| crystal | symmetry | case | method | remark | result | measured |
|---|---|---|---|---|---|---|
| modified spinel Mg<sub>2</sub>SiO<sub>4</sub> | - | V<sub>Mg</sub><sup>×</sup> (site 2 of 3), supercell size: 28 atoms | DFT (PBE) | - | calculated maximum bandgap in the neighbourhood of the Fermi energy 4.729 eV; calculated gap between the highest occupied and lowest unoccupied levels 0.000 eV | undoped Mg2SiO4 (Pnma): optical gap = 8.4 eV (optical absorption and reflectivity) |
| tetragonal PtAu | P4/mmm, no. 123 | (101) surface plane, t<sub>film</sub> = 9.1 Å | DFT (PBEsol) | - | average nearest-neighbor distance 2.706 Å; extent of the slab's atomic coordinates along the surface normal 8.119 Å; shortest interatomic distance 2.612 Å | - |
| orthorhombic Ga<sub>4</sub>P<sub>3</sub>As | Amm2, no. 38 | Ga<sub>P</sub><sup>×</sup> (site 1 of 2), relative to the pure elements, supercell of 32 atoms | DFT (PBE) | - | energy of formation 2.3 eV | - |
| Sn<sub>2</sub>SiGeSe<sub>8</sub> | - | atomically thin sheet | DFT (PBE) | - | mixing energy relative to isostructural SnGeSe<sub>4</sub> and SnSiSe<sub>4</sub> sheets -0.689 meV per atom | - |
| monoclinic Cd<sub>2</sub>BiSbGa<sub>2</sub>S<sub>8</sub> | C2, no. 5 | - | DFT (PBEsol) | - | ΔH<sub>f</sub> -0.4 eV/atom | - |
| BeZn3S3Se | P3m1 | neutral Zn vacancy (site 2 of 3), 32-atom cell | DFT (PBEsol) | - | average outward relaxation of the first-neighbor shell around the defect -0.102 Å; greatest distance moved by any host atom 0.127 Å | - |
| monoclinic CdMnCl<sub>4</sub> | P2/m, no. 10 | - | DFT-LDA | doubtful | directionally averaged hole effective mass (harmonic mean) 1.919 m0 | - |
| KSbSe2 | P2/c | - | DFT (PBE) | - | minimum optical phonon frequency ω<sub>min</sub> at the Γ point (imaginary modes negative) 25.83 cm⁻¹ | - |